With DFT (PBE), we obtain for Fe7Co (C2/m) (+3% uniaxial strain along [001]) a distance from cobalt to the furthest atom in its first coordination sphere of 2.536 Å and an average strain perpendicular to the loading direction of -0.760 %.
Calculations on RhNiAl2 (C2/m) with PET-OMat-S (machine-learned potential) yield a B0 of 148 GPa.
Calculations on Mg2ZnCdO4 (P-4m2) (+2% uniaxial strain parallel to [110]) with DFT (PBEsol) yield a me* of 0.24 mₑ.
Calculations on an atomically thin sheet of MoReS4 with DFT-LDA yield a DOS within ~0.2 eV of EF of 0.610 states/eV per atom.
Calculations on Zr2CrSi6 (C222) with PET-OMat-S (machine-learned potential) (remark: without LO-TO splitting) yield a maximum zone-center phonon frequency (no LO-TO splitting) of 406 cm-1.
Calculations on Cs2AgBiBr6 (Fm-3m) with revPBE yield a theoretical band gap Eg of 1.24 eV. In experiments on it, the band gap is 1.95 eV (double perovskite, diffuse reflectance).
With DFT (PBE), we obtain for TlSrLaWO6 (F-43m) (remark: without LO-TO splitting) a maximum zone-center phonon frequency (no LO-TO splitting) of 831 cm-1.
Calculations on InAlN2 (P3m1) (+2% uniaxial strain parallel to [0001]) with GW (G₀W₀@PBE) yield a theoretical minimum direct band gap of 1.517 eV. Experiment gives Al0.5In0.5N (alloy, wurtzite, P63mc) an optical gap of 2.56 eV (film, sputtered on sapphire, degenerate n-type 10^20-10^21 cm-3, Burstein-Moss shifted).
Calculations on Nb2Se5 (I4/mmm) with SevenNet-0 (machine-learned potential) (remark: without LO-TO splitting) yield a maximum zone-center phonon frequency (no LO-TO splitting) of 311 cm-1.
With DFT (PBEsol), we obtain for an atomically thin sheet of CdMnCl4 (biaxial strain ε∥ = +3.6%) a magnetic moment of 0.83 Bohr magnetons per atom.
With DFT-LDA, we obtain for LaNi2Ge2 (I4/mmm) (under 8 GPa) a DOS within ~0.2 eV of EF of 0.749 states/eV per atom.
Calculations on SiSn (F-43m) (+2% uniaxial strain along [111]) with GFN1-xTB (tight binding) yield a volume of 27.7 Å³/atom.
Calculations on CdGeCO (P3m1) with r2SCAN meta-GGA yield an E_form of 0.43 eV per atom.
With PET-OMat-S (machine-learned potential), we obtain for Mn2SeTe (P3m1) (remark: not the ground state; without LO-TO splitting) a maximum zone-center phonon frequency (no LO-TO splitting) of 204 cm-1.
Calculations on In2AlGaO6 (R3) (+2.25% shear strain between [1-100] and [0001]) with DFT-LDA yield a me* of 0.23 mₑ.
With DFT (PBEsol), we obtain for GeSiN2O (Cm) (biaxially strained by -1.5% in the (001) plane) a min. optical phonon freq. at Γ (imag. as negative) of 204.3 cm-1.
Calculations on FeCo2Si6 (P-3m1) (-2% uniaxial strain parallel to [0001]) with DFT (PBEsol) yield a DOS within ~0.2 eV of EF of 0.512 states/eV per atom, an elastic strain energy of 3.192 meV/atom and a uniaxial normal stress (compression negative) of -3.857 GPa.
With MACE-MPA-0 (machine-learned potential), we obtain for GeSn2SiO8 (C2/m) an E_form of -1.97 eV per atom.
Calculations on alpha-LiBi (under 4 GPa) with PBE+D3 (remark: doubtful) yield a DOS within ~0.2 eV of EF of 0.307 states/eV per atom.
Calculations on Pb2SeCTe5 (P3m1) with rev-vdW-DF2 yield a volume of 28.7 Å³/atom.
Calculations on Sb2Se3 (Pnma) (biaxially strained by +0.75% in the (100) plane) with PET-OMat-S+D3(BJ) (machine-learned potential) yield an elastic strain energy of 0.738 meV/atom and an average in-plane stress (tensile positive) of 0.576 GPa.
Calculations on 24R-ZnS (R3m) (+1% uniaxial strain along [0001]) with DFT (PBEsol) yield an average strain perpendicular to the loading direction of -0.245 %.
With DFT (PBEsol), we obtain for GeZrO4 (Cmmm) (remark: without LO-TO splitting) a maximum zone-center phonon frequency (no LO-TO splitting) of 781 cm-1. When GeZrO4 (I41/a) is measured, the highest zone-centre phonon is 802 cm⁻¹ (powder, Raman spectroscopy).
With DFT (PBE), we obtain for GePbC (P3m1) a DOS within ~0.2 eV of EF of 0.318 states/eV per atom.